Calculated properties

C4NbSi3 (P3m1, No. 156), Ga_Nb center, 1 in 4 by MS2 (remark: doubtful: it includes the strain energy of another functional's geometry) -> substitution energy -0.42 eV
AgCuIn4 (100) surface (I422, No. 97), 13.8 Å film by DFT (r2SCAN) -> DOS within ~0.2 eV of E_F 0.423 states/eV per atom
chalcostibite CuSbS2 (Pnma), (100) surface, 15.0 Å film by DFT (PBE) -> ionisation energy 5.07 eV [measured: CuSbS2 (Pnma): ionisation energy 4.98 eV (thermally treated, after in vacuo surface cleaning, residual Na and oxide, XPS)]
IrNa4O6Ru (C2, No. 5) by DFT (PBE) -> mean nearest-neighbour (NN) distance of iridium for a coordination number of 6 2.076 angstrom, mean nearest-neighbour (NN) distance of ruthenium for a coordination number of 6 2.036 angstrom
Ti3O (P-31c), F substituting for O (site 1 of 2), 1 in 12 by SevenNet-l3i5 (machine-learned potential) -> substitution energy 1.17 eV
WMoTe4 (P21/m), Bi substituting for W, 1 in 4 by rVV10 -> a 6.468 angstrom, b-axis lattice constant 3.644 angstrom, cell length c 14.28 angstrom, mean distance between the dopant and its 8 nearest neighbours 3.108 angstrom, change in cell volume per atom 3.582 %
zinc-blende GaP (F-43m), (110) surface, 9.7 Å film by DFT (LDA) -> E_vac − E_CBM 4.58 eV [measured: electron affinity 3.45 eV (single crystal, (110) face, cleaved surface, approximate preliminary value, photoemission)]
wurtzite GaSb (P63mc) by DFT (LDA) (remark: doubtful: it includes the strain energy of another functional's geometry) -> ΔH_f -0.10 eV per atom [measured: GaSb (F-43m): formation enthalpy -42 kJ/mol (298 K, thermochemical tables)]
HfS4Ti (010) surface (Pc, No. 7), 11.9 Å film by DFT (PBEsol) (remark: doubtful: it includes the strain energy of another functional's geometry) -> surface formation energy 0.54 J m⁻²
ScInAl2O6 (R3), Zn substituting for Al (site 1 of 2), 1 in 8 by DFT (PBEsol) -> a 5.127 angstrom, cell length c 13.40 angstrom, mean distance between the dopant and its 6 nearest neighbours 2.059 angstrom, change in cell volume per atom 1.865 %
AlGaLi2O4 (010) surface (C2/m, No. 12), 4.3 Å film by PBE+D3 -> theoretical smallest direct gap 2.016 eV
Ga6Al12P3Si2As13 (P31m), close pair by DFT (LDA) -> a 6.802 angstrom, cell length c 19.73 angstrom, shortest Si–Si distance 3.927 angstrom
O4SiSn (010) surface (P21212, No. 18), 7.4 Å film by r2SCAN+rVV10 -> ionisation energy 7.32 eV
SiSn (11-20) surface (P3m1, No. 156), 6.4 Å film, hydrogen-capped by DFT (r2SCAN) -> ionisation energy 4.87 eV
ReCoSi2 (P21), (001) surface, 14.0 Å film by DFT (PBEsol) -> surface formation energy 2.72 J m⁻²
MoN3W2 (R32, No. 155), neutral V_Mo center, 24-atom cell by DFT (r2SCAN) -> avg. 1NN radial relaxation around the defect (+ outward, − inward) 0.034 angstrom, largest host-atom relaxation distance 0.065 angstrom
MnP-type nickel monosilicide (001) surface (Pnma, No. 62), 11.0 Å film by DFT (PBEsol) -> nearest-neighbor distance averaged over all atoms 2.260 angstrom, film thickness (nucleus to nucleus) 9.571 angstrom, minimum nearest-neighbour distance 2.223 angstrom
VW3Si8 (Immm), (010) surface, 11.8 Å film by DFT (PBE) -> nearest-neighbor distance averaged over all atoms 2.552 angstrom, film thickness (nucleus to nucleus) 10.33 angstrom, minimum nearest-neighbour distance 2.465 angstrom
C54 titanium disilicide (001) surface (Fddd, No. 70), 6.4 Å film by DFT (PBEsol) -> work function φ 3.85 eV [measured: TiSi2 (Fddd): work function 4 eV]
Cs2SbCl6 (I41/amd) by HSE06+D3(BJ) (remark: doubtful: the run may have ended in a false, metastable or unconverged electronic or spin state) -> theoretical largest spacing between adjacent energy levels near the Fermi level 2.804 eV, theoretical energy gap between occupied and unoccupied states 0.661 eV
In3Al3S2Se4 (Cm) by SevenNet-l3i5+D3(BJ) (machine-learned potential) -> bulk modulus 24 GPa
Al4C5Zr2 (R-3m, No. 166), Cd_Al center (site 2 of 2), 8.33% Cd by DFT (r2SCAN) -> DOS within ~0.4 eV of E_F 0.174 states/eV per atom
Nb4AsP3 (C2) by PET-MAD-S 1.6 (machine-learned potential) -> Hill shear modulus 96.44 GPa, E_Hill 242.7 GPa
Al2InGa2P5 (Imm2) by DFT (PBE) -> ΔH_f -0.46 eV per atom